marcasite-type ruthenium diarsenide, geometry: r2SCAN
functional: B3LYP
calculated band gap: 1.32 eV
observed: band gap 0.8 eV (powder, 300 K, optical reflectance)